| crystal | space group | system | theory | remark | result | expt. |
|---|---|---|---|---|---|---|
| orthorhombic RbGeI3 | Pna21 | - | r2SCAN+rVV10 | - | average volume per atom 41 Å^3/atom | RbGeI3 (Pm-3m): volume 43.07 Å³/atom (diffraction) |
| ZrNiAs | Pnma | - | r2SCAN meta-GGA | - | modulus of rigidity 76 GPa; Young's modulus of elasticity 200 GPa | - |
| trigonal Dy4Li6S9 | P3m1 | - | r2SCAN meta-GGA | - | average volume per atom 20 Å^3/atom | - |
| monoclinic P3N3Br10 | Cm | - | r2SCAN+rVV10 | - | calculated minimum vertical gap between the valence and conduction bands 2.43 eV | - |
| orthorhombic CaCs2Te2 | Ibam | - | r2SCAN meta-GGA | - | density ρ 3.68 g/cm³; energy relative to the most stable decomposition products 33 meV atom⁻¹; E_coh 3.09 eV atom⁻¹ | - |
| rhombohedral Ti2U3Cs2O13 | R-3m | - | r2SCAN+U | - | average volume per atom 19 Å^3/atom | - |
| monoclinic TiCrCs2Cl6 | P2/c | - | r2SCAN+U | - | maximum atomic magnetic moment μ_max 3.43 μB; spontaneous magnetization 0.00 T; E(lowest non-FM order) − E(FM) -73 meV per magnetic atom | - |
| rhombohedral Al3PdRh3 | R-3 | - | r2SCAN meta-GGA | - | density ρ 8.70 g/cm³; E_coh 5.42 eV atom⁻¹; D(E_F) 0.216 per eV per atom | - |
| CoFe5O8 | Pmna | - | r2SCAN+U | - | maximum atomic magnetic moment μ_max 3.93 μB; spontaneous magnetization 0.55 T; E(lowest non-FM order) − E(FM) -201 meV per magnetic atom | - |
| tetragonal CsCl·2H2O | P4mm | - | r2SCAN+rVV10 | - | density ρ 2.86 g/cm³; energy relative to the most stable decomposition products 17 meV atom⁻¹; E_coh 3.51 eV atom⁻¹ | - |
| LiSrYF6 | P3 | - | r2SCAN meta-GGA | - | average volume per atom 12 Å^3/atom | - |
| orthorhombic NiY2Si2 | Amm2 | - | r2SCAN meta-GGA | - | maximum atomic magnetic moment μ_max 0.12 μB; spontaneous magnetization 0.06 T; absolute spin polarisation at the Fermi level 7 %; E(lowest non-FM order) − E(FM) 9.4 meV per magnetic atom | - |
| trigonal CrKGeTe3 | P-31m | - | DFT (PBE) | - | net spin moment 0.5 μB per atom | - |
| Na3ScBr6 | Fm-3m | - | r2SCAN+rVV10 | - | net spin moment 0.0 μB per atom | - |
| rhombohedral ordered RuSn0.25Si0.75 | R3 | no spin | r2SCAN meta-GGA | - | density ρ 8.92 g/cm³; E_coh 5.72 eV atom⁻¹ | - |
| tetragonal Mn2USi2 | I4/mmm | - | r2SCAN meta-GGA | - | density ρ 8.06 g/cm³; energy relative to the most stable decomposition products -80 meV atom⁻¹; E_coh 4.73 eV atom⁻¹; D(E_F) 0.46 per eV per atom | - |
| monoclinic TiSr3O5 | C2 | - | r2SCAN meta-GGA | - | E_f -3.2 eV atom⁻¹ | - |
| Li5BO4 | Pbca | - | HSE06 hybrid DFT | - | calculated minimum vertical gap between the valence and conduction bands 7.61 eV | - |
| orthorhombic Ca2Ge | Pnma | - | r2SCAN+rVV10 | - | bulk modulus 39 GPa | - |
| triclinic CrFe2Se4 | P-1 | - | r2SCAN meta-GGA | - | net spin moment 0.0 μB per atom | - |
| rhombohedral Pt3MnSb8 | R-3 | - | r2SCAN meta-GGA | - | E_f -0.4 eV atom⁻¹ | - |
| Ca2NiH5 | Pmn21 | - | r2SCAN meta-GGA | - | maximum altermagnetic spin splitting 0.14 eV; mean altermagnetic band splitting 0.040 eV; E(lowest non-altermagnetic order) − E(lowest altermagnetic order) 2.7 meV per magnetic atom | - |
| tetragonal SnMg2Se4 | I-4 | - | HSEsol | - | E_f -0.9 eV atom⁻¹ | - |
| hexagonal CuLaP | P-6m2 | - | DFT-LDA | - | density ρ 6.83 g/cm³; D(E_F) 1.00 per eV per atom | - |
| TlReOCl5 | C2 | - | r2SCAN+rVV10 | - | E_f -1.1 eV atom⁻¹ | - |
| orthorhombic MnNi2Se2 | Immm | - | r2SCAN meta-GGA | - | net spin moment 0.6 μB per atom | - |
| hexagonal Zn3Ir2Ba | P6/mmm | - | r2SCAN meta-GGA | - | average volume per atom 19 Å^3/atom | - |
| LaMg3P3 | P63/mmc | - | HSE06 hybrid DFT | - | calculated E_g 1.4 eV | - |
| TiPdGe | F-43m | - | r2SCAN meta-GGA | - | net spin moment 0.0 μB per atom | - |
| monoclinic FeLiSiO4 | Pc | - | r2SCAN+U | - | density ρ 3.04 g/cm³; energy relative to the most stable decomposition products 70 meV atom⁻¹ | - |
| tetragonal GdLa2O4Br | P4/mmm | - | r2SCAN+rVV10 | the magnetic order is undecided | E(lowest non-FM order) − E(FM) 0.0 meV per magnetic atom | - |
| tetragonal Fe2Sr3O5Cl2 | I4/mmm | - | r2SCAN linear response, mean field | - | mean-field Néel temperature T_N from linear-response theory 1212 K | - |